DFT results

With r²SCAN, we obtain for the (111) surface of Zr5In7Ga5Sn3 [Cccm] a specific surface energy of 1.1 J m-2.
With r2SCAN+rVV10, we obtain for Ag2S3 (111) [Fdd2] a specific surface energy of 0.3 J m-2.
Calculations on PbBi2Ta2O9 [Cmc21] with r²SCAN yield a ρ_calc of 9.59 g/cc, a decomposition energy (negative if stable) of 6 meV per atom and an atomisation energy per atom of 5.75 eV/atom.
Calculations on Ca7Al4Ge6 [Cmmm] with GGA-PBEsol yield a ρ_calc of 3.42 g/cc and a N(EF) of 0.34 per eV per atom.
With HSE, we obtain for Cs12HfSiTe2F16 [R-3m] a calculated band gap of 3.2 eV.
With r²SCAN, we obtain for Gd2FeN3 [Immm] an equilibrium crystal shape (ECS) elongation of 1.04, an equilibrium crystal shape (ECS) flatness of 1.03, a Wulff area ratio A_{hkl}/A_total for the dominant form of 30 %, a weighted surface energy of the Wulff shape of 1.57 J m-2, an energy of formation for a particle 5 nanometres in size of -1.135 eV/atom and a degree of sphericity of the equilibrium crystal habit of 0.90.
Calculations on Mg2SnSiP4 [I-4] with r²SCAN yield a V/N of 23 A^3/atom.
Calculations on SrCaNi4 [F-43m] with r²SCAN yield a heat of formation of 0.0 eV/atom.
With optB86b-vdW, we obtain for GaCl3 [C2/m] a heat of formation of -1.3 eV/atom. As measured, it has a formation enthalpy of -525 kJ/mol (298 K, thermochemical tables).
With r2SCAN+U, we obtain for Sc2Mo3O12 [Pbcn] a heat of formation of -2.6 eV/atom.
Calculations on Ti5Ta2N8 [R-3m] with r²SCAN yield a V/N of 10 A^3/atom.
With rev-vdW-DF2, we obtain for SrNdGaO4 [Pna21] (remark: 4f moments left out) a magnetization M of 0.0 μ_B/atom.